Calculated properties

Crystal; Symmetry; System; experiment; Theory; Remark; Result
RuIr3Co4; C2/m; spins parallel; -; SOGGA; -; largest spin moment on one atom 1.256 μB
Co3Ge2MnO8; Imma, No. 74; -; -; PBE+U; -; formation energy -1.76 eV/atom
palladium ditelluride (PdTe2); Pa-3, No. 205; pressurized to 4 GPa; PdTe2 (P-3m1) at ambient pressure: volume = 23.90 Å³/atom (113 K, diffraction); PET-OMAD-S (machine-learned potential); -; volume 22.8 Å³/atom
Al4AsGa4PSb6; Cm, No. 8; pressurized to 6 GPa; -; PET-OMat-S (machine-learned potential); -; volume 25.6 Å³/atom
CdCl6InTi; P312, No. 149; -; -; PBEsol; -; formation energy -1.29 eV/atom
CdCrF6; R-3, No. 148; -; -; r2SCANh; -; net magnetic moment 0.25 μB/atom
Ge3O8Sn; C2/m, No. 12; +1% uniaxial strain parallel to [100]; -; GW (G0W0 from PBE); -; calculated smallest direct gap 3.141 eV
Co6AlGaSi4; P6/mmm; -; -; r2SCAN; doubtful; spin polarisation near the Fermi level -40.05 %
Co3MoSi4; R3, No. 146; (10-10)-plane biaxial strain: +3%; -; WC; doubtful: the average over energy may be far from the value at the Fermi level itself, and can even change the other way; density of states within about 0.2 eV of the Fermi level 0.758 states/eV per atom
CoNiPdV; Pmmm, No. 47; -; -; HSE06; -; "density of states within about 0.2 eV of the Fermi level 0.331 states/eV per atom; mean Fermi velocity 3.616 10⁵ m/s"
Ir2RhTe8; P-1, No. 2; -; -; PET-OMAD-S (machine-learned potential); without LO-TO splitting; highest zone-center phonon frequency 205 cm-1
ferrous bromide (FeBr2); C2/m, No. 12; lattice fixed to that of MnBr2; unstrained FeBr2 (P-3m1): saturation moment per atom = 1.416 μB (in a saturating field, 4.2 K, magnetization above the metamagnetic transition at 3.15 T); EV93; -; net magnetic moment 0.00 μB/atom
CaCoGa2Ni; P4_2/mmc, No. 131; -; -; HSE06; doubtful: it includes the strain energy of another functional's geometry; formation energy -0.21 eV/atom
HfSe4W; P2/m, No. 10; -; -; r2SCAN+rVV10; -; volume 22.4 Å³/atom
NaIn3As2Se2; P-4m2; on the lattice of CuIn3As2Se2; -; r2SCAN; -; mean electron effective mass 0.10 m_e
Au3CeLi2; P4/mmm, No. 123; -; -; r2SCAN; -; volume 17.7 Å³/atom
Mo5Ta3; Imm2, No. 44; (100)-plane biaxial strain: +2%; -; EAM (force field); -; "energy relative to the unstrained cell 14.75 meV/atom; mean in-plane stress, positive in tension 7.095 GPa"
tetragonal lanthanum orthovanadate; I4_1/amd, No. 141; +2% uniaxial strain parallel to [100]; -; HSE06; -; calculated smallest direct gap 4.591 eV
hcp copper; P6_3/mmc, No. 194; -; "Cu (Fm-3m): Poisson's ratio = 0.33 (polycrystal, cast), longitudinal speed of sound = 5.01 km/s (approximate), Debye temperature = 340 K (approximate value); Cu (fcc, Fm-3m): transverse speed of sound = 2310 m/s (polycrystal)"; EAM (force field); -; "elastic constant C44 29.24 GPa; Poisson's ratio (Hill average) 0.357; longitudinal speed of sound in a polycrystal 4.798 km/s; transverse speed of sound in a polycrystal 2.260 km/s; elastic Debye temperature 331.0 K"
C8H8OSe2; P-1, No. 2; -; -; DSH; -; calculated band gap 3.70 eV
tellurium(VI) oxide (TeO3); R-3c, No. 167; -; -; r2SCAN; -; mean electron effective mass 0.52 m_e
AuBi2CuO2Se2; P-4m2, No. 115; -; -; HSE06; -; volume 18.1 Å³/atom
Nb3GeO6; P6322; -0.8% biaxial strain in the (0001) plane; -; r2SCAN; -; strain normal to the (0001) plane 0.274 %
strontium nitride chloride (Sr2NCl); R-3m, No. 166; lattice fixed to that of Ca2NCl; -; r2SCAN; -; mean electron effective mass 0.44 m_e